First-principles data

According to PBEsol, RbSnP (R3m) (remark: without LO-TO splitting) has a highest Γ-point phonon frequency of 298 cm^-1.
At the PET-OMAD-S+D3(BJ) (machine-learned potential) level, K2AlTlTe4 (potassium aluminum thallium telluride) (No. 121) shows a ΔHf of -0.62 eV atom⁻¹.
According to r2SCAN+D3(BJ), strontium disulfide (SrS2) (No. 71) has a ΔHf of -1.68 eV atom⁻¹.
Experiment gives LiRhGa2 (Fm-3m) a volume of 13.55 Å³/atom (diffraction). According to AM05, full-Heusler LiRhGa2 has a mean atomic volume of 13.4 Å3/atom.
According to PBEsol, V2CuPd5 intermetallic (No. 139) has a mean atomic volume of 13.7 Å3/atom.
At the r2SCAN level, lithium azide (LiN3) (No. 12) shows an average high-frequency dielectric constant of 2.769 and a zero-frequency electronic refractive index (directional average) of 1.664.
In the lab, La2Mn2O3Se2 (I4/mmm) shows an ordered moment of 4.5 μB (tetragonal layered, for Mn, neutron powder diffraction). At the LDA level, La2Mn2O3Se2 (No. 139) shows a maximum spin magnetic moment on a single atom of 4.492 Bohr magnetons.
At the HSE06 level, HfSnPtSe5S (No. 1) shows a calculated Eg of 1.53 eV.
At the r2SCAN level, La2Co3Ge (lanthanum cobalt germanide) (No. 166) shows a ΔHf of -0.09 eV atom⁻¹.
As measured, YVO4 (I41/amd) has a volume of 13.28 Å³/atom (diffraction). According to AM05, scheelite-type YVO4 (I41/a) has a mean atomic volume of 11.7 Å3/atom.
At the SG4 level, In2BSb3 (No. 156) shows a mean atomic volume of 28.6 Å3/atom.
Experiment gives BaMn2Bi2 (ThCr2Si2-type, I4/mmm) at ambient pressure an ordered moment of 3.83 μB (single crystal, for Mn, 4 K, single-crystal neutron diffraction). At the HISS level, BaMn2Bi2 (I4/mmm) (at 2 GPa) shows a calculated minimum direct energy gap of 0.911 eV and a maximum spin magnetic moment on a single atom of 4.658 Bohr magnetons.